[r2SCAN meta-GGA] Sc2Rh5B2Ge (P4/mbm), Sc-site Zr, 1 in every 8 substituted: lattice constant a = 9.130 Å, lattice constant c = 3.164 Å, mean distance from the doped site to its 17 nearest neighbours = 2.927 Å, change in volume per atom = 0.349 %
[DFT-LDA] Rb2CdPb (Cmcm), Pb-site In, 1 in every 8 substituted (remark: doubtful): net spin moment of the cell = 0.001 μB
[vdW-DF3-opt2] dipalladium silicide (Fm-3m) (remark: doubtful: it includes the strain energy of another functional's geometry): formation energy = -0.58 eV per atom; vs observed: Pd2Si (P-62m): formation enthalpy = -240 kJ/mol (298 K)
[r2SCAN meta-GGA] YIr4Ga6, (001) film, slab thickness of about 9 Å, indexed in the ordered cell, Ga atoms nearest the surface replaced with Cd: density of states within about 0.2 eV of the Fermi level = 0.616 states/eV per atom
[r2SCAN meta-GGA] Ga8Al3 (C2/m): density of states within about 0.4 eV of the Fermi level = 0.378 states/eV per atom
[r2SCAN meta-GGA] CoPdP (P4/nmm), Ni substituting for Co, 1 in 8: density of states within about 0.4 eV of the Fermi level = 0.332 states/eV per atom
[r2SCAN meta-GGA] rhombohedral lanthanum aluminium oxide (R-3c), Al-site Mo, 1 in every 8 substituted: net spin moment of the cell = 3 μB
[r2SCAN meta-GGA] MgHgS2 (Cm), (010)-oriented surface, thickness t = 5.7 Å: ionization energy = 5.91 eV
[GGA-PBEsol] NiPtBi2O8 (P2/m), Zr substituting for Bi, 1 in 4 (remark: doubtful: the cells may be in different spin or electronic states, so their differences needn't come from the stated change): density of states within about 0.4 eV of the Fermi level = 0.379 states/eV per atom, spin polarisation near the Fermi level = -1.07 %, net spin moment of the cell = 1.29 μB, largest spin moment on one atom = 0.720 μB
[r2SCAN meta-GGA] LaAuSn (F-43m), (110) surface, 4.9 Å film: ionization energy = 3.30 eV
[PET-OMat-S (machine-learned potential)] ScAl2 (P6/mmm), (11-20)-oriented surface, thickness t = 11.1 Å: surface energy = 1.19 J/m²
[GGA-PBEsol] Zn2SnSiP4 (I-4), Si-site In, 1 in every 5 substituted: substitution energy = 1.05 eV
[r2SCAN meta-GGA] Ni6InSn (P-6m2), Ni-site Au (site 2 of 2), 1 in every 18 substituted: density of states within about 0.4 eV of the Fermi level = 0.935 states/eV per atom
[PET-OMAD-S+D3(BJ) (machine-learned potential)] YAgS2 (C2/m) (remark: without LO-TO splitting): highest zone-center phonon = 331 cm⁻¹
[PET-OMAD-S (machine-learned potential)] CdSn4Te5 (I4/m), (100) surface, 4.9 Å film: surface energy = 0.32 J/m²
[PBEsol+DMFT] Hf3Ru4Fe (P4/mmm), neutral vacant Hf site (8-fold site), supercell of 32 atoms: largest lasting moment of a d shell in the paramagnet = 2.870 μB, largest instantaneous moment of a d shell = 3.030 μB
[HSE06 hybrid DFT] Cd2AlBiO6 (R3), In substituting for Cd (site 2 of 2), 1 in 8 (remark: doubtful): calculated widest gap near the Fermi level = 1.926 eV
[HSE06 hybrid DFT] VNbO4 (C2/m): magnetic moment = 0.33 μB per atom
[rigid-ion Morse (force field)] calcium monoaluminate (P2_1/m): volume = 10.2 Å³ per atom; vs observed: CaAl2O4 (P21/c): volume = 12.76 Å³/atom (diffraction)
[HLE17] Cs2K2HgAs2 (R-3m), neutral Hg on the As site, supercell of 28 atoms: net spin moment of the cell = 1.001 μB, largest spin moment on one atom = 0.072 μB
[HSE06 hybrid DFT] In2Al3P5 (I-4m2), neutral vacant P site (next to 2 Al and 2 In), supercell of 30 atoms: calculated widest gap near the Fermi level = 1.302 eV, calculated gap between filled and empty levels = 0.000 eV
[HSE06 hybrid DFT] CsSnFBr2 (P-1), neutral Br self-interstitial, supercell of 30 atoms: calculated widest gap near the Fermi level = 2.213 eV, calculated gap between filled and empty levels = 1.055 eV, net spin moment of the cell = 1 μB, largest spin moment on one atom = 0.145 μB
[GGA-PBEsol] C2A (Fmmm), Al-site Pb (4-fold site), 1 in every 8 substituted: net spin moment of the cell = 1 μB, largest spin moment on one atom = 0.208 μB
[r2SCAN meta-GGA] LaAu2GaSn (P4/nmm), (100) surface, 6.8 Å film: density of states within about 0.2 eV of the Fermi level = 0.635 states/eV per atom